Calculated properties

r²SCAN gives SrLa₂Te₂F₄ (space group I4/mmm, tetragonal) (-1% [001] uniaxial strain) a volume per atom of 21 Å³ per atom.
r²SCAN+rVV10 gives Xe (space group Fm-3m) a volume per atom of 57 Å³ per atom.
HSE06+D3 gives sulphur (S) (space group Cmcm, orthorhombic) (pressurized to 1.5 GPa) a volume per atom of 23 Å³ per atom. Experiment gives S (Fddd) at ambient pressure a volume of 25.32 Å³/atom (diffraction).
GGA-PBEsol gives Al₃BN₃P (space group Cm, monoclinic) a volume per atom of 11 Å³ per atom.
SevenNet-l3i5 (machine-learned potential) gives Ga7N3Sb2As2 (space group P1) (remark: doubtful: it relaxed to a cell whose proportions differ from the given one's by over 8%) a volume per atom of 19 Å³ per atom.
MACE-MPA-0 (machine-learned potential) predicts that Ta₅Al (space group Cmmm, orthorhombic) (+0.75% [010] uniaxial strain) has a volume per atom of 18 Å³ per atom.
PET-OMAD-S (machine-learned potential) predicts that Cd₄Sb₂Se (space group I4/mmm, tetragonal) has a volume per atom of 29 Å³ per atom.
r²SCAN gives Pb2TaNbO7 (space group Amm2) a volume per atom of 14 Å³ per atom.
HISS predicts that Cd₃Hg₂STe₄ (space group R3m, rhombohedral) has a volume per atom of 33 Å³ per atom.
HSE gives TaNbSn₄ (space group I422, tetragonal) (under biaxial strain of +4.5% in the (110) plane) a volume per atom of 24 Å³ per atom.
HSE gives AgLi₂LaBi₂ (space group P3̄m1, trigonal) a volume per atom of 24 Å³ per atom.
r²SCAN gives NbCoNiCu (space group Pmmm, orthorhombic) a volume per atom of 12 Å³ per atom.
MACE-MPA-0+D3(BJ) (machine-learned potential) predicts that indium pyrosilicate (In₂Si₂O₇) (space group Fd3̄m, cubic) has a volume per atom of 10 Å³ per atom. As measured, In2Si2O7 (C2/m) has a volume of 11.89 Å³/atom (300 K, diffraction).
GGA-PBEsol gives Co (space group Cmcm) (no spin) a volume per atom of 10 Å³ per atom. In experiments on Co (Fm-3m), the volume is 11.17 Å³/atom (diffraction).
r²SCAN+D3(BJ) predicts that 1T-NbSe2 (space group P-3m1) (+2.4% uniaxial strain along [11-20]) has a volume per atom of 22 Å³ per atom. When unstrained NbSe2 (P-6m2) is measured, the volume is 21.56 Å³/atom (diffraction).
LDA gives chalcopyrite magnesium germanium diphosphide (pressurized to 3 GPa) a volume per atom of 21 Å³ per atom.
r²SCAN50 gives Mg₂STe (space group Pmc2₁, orthorhombic) a volume per atom of 27 Å³ per atom.
HSE predicts that CsAcS2 (space group P63/mmc) has a volume per atom of 35 Å³ per atom.
GGA-PBEsol gives Hf₄ZrVN₄ (space group Cm, monoclinic) a volume per atom of 13 Å³ per atom.
PET-OMat-S (machine-learned potential) predicts that Cu₃Te₆BrCl₂ (space group P1, triclinic) has a volume per atom of 27 Å³ per atom.
HSE predicts that Ca₅Bi₂O₂ (space group P4/mmm, tetragonal) (under biaxial strain of +1.2% in the (001) plane) has a volume per atom of 25 Å³ per atom.
r²SCAN gives Ag₂InAsS₄ (space group Fmm2, orthorhombic) a volume per atom of 23 Å³ per atom.
GGA-PBEsol predicts that TiAl3-type Pd₃In has a volume per atom of 16 Å³ per atom.
SevenNet-0 (machine-learned potential) predicts that MoAu₃ (space group Pmmn, orthorhombic) (remark: doubtful: it relaxed to a cell whose proportions differ from the given one's by over 8%) has a volume per atom of 18 Å³ per atom.